First-principles data

formula, space group, case, theory, remark, result, observed
InGa7Se5S3, P3m1, -4.5% biaxial strain in the (0001) plane, rev-vdW-DF2, -, E(ε) − E(0) 38.60 meV per atom; direction-averaged in-plane stress σ_ip (positive for tension) -5.977 GPa, -
Lu4InGaN2, P-6m2, -, PBEsol, -, second-order elastic constant C33 198.5 GPa; second-order elastic constant C44 65.55 GPa; Poisson's ratio (Voigt–Reuss–Hill average) 0.238; polycrystalline P-wave velocity 4.307 km s⁻¹; transverse sound velocity v_t of the polycrystalline aggregate 2.527 km s⁻¹; Debye temperature from elastic wave velocities 317.1 K, -
Pb₃Al₂La₂Ge, #156, uniaxial [11-20] strain of +1.6%, PBEsol, -, cell parameter a 4.828 Å; lattice constant c 10.80 Å; calculated density 7.717 g/cc; average nearest-neighbor distance 2.930 Å; distance from lead to the closest atom in its first coordination shell 2.804 Å; maximum first-shell Pb–neighbour separation r_max 2.867 Å, -
Zn3SiO2F6, P-3m1, -, r2SCAN+D3(BJ), -, mean atomic volume 12.1 Å³/atom, -
RuAgPtNiAl4, Pmmm, -, HSE06, -, density of states within about 0.2 eV of the Fermi energy 0.208 states/eV per atom, -
Li₄BaP₂, #65, -, r2SCAN+D3(BJ), -, mean atomic volume 20.4 Å³/atom, -
WTa₇, #65, uniaxial [100] strain of +2%, EAM (force field), -, mean atomic volume 17.8 Å³/atom, -
Pt₄SnS₁₀, #12, pressure: 4.5 GPa, HSE06+D3(BJ), -, calculated electronic band gap 0.76 eV, -
Al₂Pd₅Mg, #139, -, PBEsol, -, second-order elastic constant C33 188.0 GPa; second-order elastic constant C44 86.01 GPa; Poisson's ratio (Voigt–Reuss–Hill average) 0.330; polycrystalline P-wave velocity 5.164 km s⁻¹; transverse sound velocity v_t of the polycrystalline aggregate 2.601 km s⁻¹; Debye temperature from elastic wave velocities 356.1 K, -
In₂Sr₃O₅Se, #123, -, HSE06, -, calculated electronic band gap 1.97 eV, -
NbSTe, #8, pressure: 3 GPa, r2SCAN+rVV10, "doubtful: the average over energy may be far from the value at the Fermi level itself, and can even change the other way", density of states within about 0.4 eV of the Fermi energy 0.615 states/eV per atom, -
Ta₃P₄, #71, -, PET-OMat-S (machine-learned potential), -, mean atomic volume 15.6 Å³/atom, -
SnIn₄S₄, #205, -, LDA, -, m_e* 0.15 m₀, -
VNb₃As₄Te₄, #5, -, PBEsol, -, magnetization M 0.09 μ_B/atom, -
Mo3Pd, Pm-3n, -, HISS, -, density of states within about 0.2 eV of the Fermi energy 0.652 states/eV per atom, -
V₂OH₂F₂, #15, -, optB88-vdW, doubtful, hole effective mass (harmonic mean over directions) 4.267 m₀, -
CI₂OS, #14, -, rVV10, without LO-TO splitting, highest phonon wavenumber at q = 0 (without LO–TO splitting) 1743 1/cm, -
niobium, #229, uniaxial [001] strain of -3%, r2SCAN, -, calculated density 8.609 g/cc; average nearest-neighbor distance 2.856 Å; distance from niobium to the closest atom in its first coordination shell 2.856 Å; maximum first-shell Nb–neighbour separation r_max 2.856 Å; ⟨ε_⊥⟩ 1.189 %, "unstrained Nb (Im-3m): density 8.578 g/cm³ (single crystal, 300 K)"
Co₄Sc₅Ge, #123, -, r2SCAN, -, heat of formation -0.43 eV per atom, -
ZnCoBa₂O₂S₂, #156, +1.2% isotropic strain within the (0001) plane, HSEsol, -, magnetization M 0.38 μ_B/atom, -
ordered Zn₀.₈Hg₀.₂Se₀.₂Te₀.₈, #1, -, r2SCAN, -, hole effective mass (harmonic mean over directions) 0.204 m₀, -
Ti2AlRuN4, P-6m2, -, r2SCAN, -, calculated density 6.066 g/cc; average nearest-neighbor distance 2.082 Å; cell parameter a 2.880 Å; lattice constant c 10.67 Å; ⟨d⟩ from the Al site to its 6 NNs 2.085 Å, -
Sn₂LiCa₄, #166, -, PET-OMat-S (machine-learned potential), -, G_H 20.93 GPa; aggregate Young's modulus Y (VRH) 51.24 GPa; second-order elastic constant C11 59.13 GPa; second-order elastic constant C12 20.82 GPa; second-order elastic constant C13 13.70 GPa; second-order elastic constant C33 63.70 GPa, -
ordered CdS₀.₅Se₀.₂₅Te₀.₂₅, #115, -, PET-OMAD-S (machine-learned potential), -, lowest optical-branch frequency at the BZ center (negative for an imaginary mode) 30.39 1/cm, -
Cd2Zn3SSe4, R3m, -, PBEsol+D3(BJ), -, mean atomic volume 23.1 Å³/atom, -
La2O2Cl5, Cmmm, -, MACE-MPA-0 (machine-learned potential), doubtful: it relaxed to a cell whose proportions differ from the given one's by over 8%, mean atomic volume 43.3 Å³/atom, -
Pt₃Fe₂Mo, #123, -2.4% isotropic strain within the (001) plane, PBEsol+SOC, -, density of states within about 0.2 eV of the Fermi energy 0.707 states/eV per atom; maximum atom-resolved spin moment 2.784 μB; largest magnitude of the atomic orbital moment μ_L 0.071 μB, -
Ni₄La₂GeSb₃, #115, -, HSE06, doubtful: it includes the strain energy of another functional's geometry, heat of formation -0.83 eV per atom, -
InPt₄La₂Si₃, #115, -, PET-MAD-S 1.6 (machine-learned potential), -, mean atomic volume 19.2 Å³/atom, -
C₅H₄N₂O₃S₂, #2, -, rVV10, -, mean atomic volume 10.9 Å³/atom, "volume 11.38 Å³/atom (293 K, diffraction)"
Pb2AlBiO6, Fm-3m, -, PBEsol, doubtful, hole effective mass (harmonic mean over directions) 1.362 m₀, -
CdAuLaAs₂, #156, -, HSE06, -, mean atomic volume 24.5 Å³/atom, -